First-principles data

HSE06 run on K2MgF4 (space group I4/mmm) finished: theoretical E_g = 8.68 eV
r²SCAN+rVV10 run on Ag2PdF6 (space group P-31m) finished: theoretical E_g = 1.21 eV
HSE06 run on CuNbTe2 (space group P63mc) finished: theoretical E_g = 0.20 eV
HSE06 run on LuCu3S3 (space group R-3) finished: theoretical E_g = 2.48 eV; vs experiment: LuCu3S3 (trigonal, P-3): band gap = 1.5 eV (thermal gap from conductivity)
HSE06 run on NaCrH4 (space group P21) finished: theoretical E_g = 1.94 eV
PBE run on FeAs2 (space group Pnnm) finished: theoretical E_g = 0.27 eV; vs experiment: band gap = 0.2 eV (marcasite)
HSE06 run on CrRuP4 (space group P2/m) finished: theoretical E_g = 0.77 eV
HSE06 run on ordered K0.5Na0.5Si4 (space group P21/c) finished: theoretical E_g = 0.30 eV
r²SCAN+rVV10 run on VMnNi2Sb2 (space group R3m) finished: theoretical E_g = 0.00 eV
HSE06 run on Ba5PbP2 (space group C2/c) finished: theoretical E_g = 0.55 eV
r²SCAN+rVV10 run on Pb6LaO7Br (space group Cmcm) finished: theoretical E_g = 2.18 eV
r²SCAN+U run on Ca2CoO3 (space group Fddd) finished: theoretical E_g = 3.01 eV
r²SCAN run on B9O (space group Cmcm) finished: theoretical E_g = 2.64 eV
G0W0 with spin-orbit coupling run on CsNaTe (space group P4/nmm) finished: theoretical E_g = 3.52 eV
r²SCAN run on ThRhGe (space group P63/mmc) finished: theoretical E_g = 0.00 eV
DD-r²SCANH with spin-orbit coupling run on Ba3Sn2O4Te3 (space group R3m) finished: theoretical E_g = 2.85 eV
r²SCAN run on ZnB2C2 (space group Pnnm) finished: theoretical E_g = 0.97 eV
r²SCAN run on YCoGa (space group P-62m) finished: theoretical E_g = 0.00 eV
r²SCAN run on V2GeC (space group P63/mmc) finished: theoretical E_g = 0.00 eV; vs experiment: band gap = 0 eV (MAX phase, a metal, no gap)
r²SCAN+rVV10 run on CsLaTc2O6 (space group Fm-3m) finished: theoretical E_g = 1.45 eV
r²SCAN+rVV10 run on TaSiCl8 (space group Pm) finished: theoretical E_g = 1.56 eV
r²SCANh run on Cu2HfSe3 (space group C2/m) finished: theoretical E_g = 1.31 eV
r²SCAN run on YPtIn (space group Pnma) finished: theoretical E_g = 0.00 eV; vs experiment: YPtIn (P-62m): band gap = 0 eV (a metal, no gap)
PBE run on MgSn7 (space group I4/mmm) finished: theoretical E_g = 0.00 eV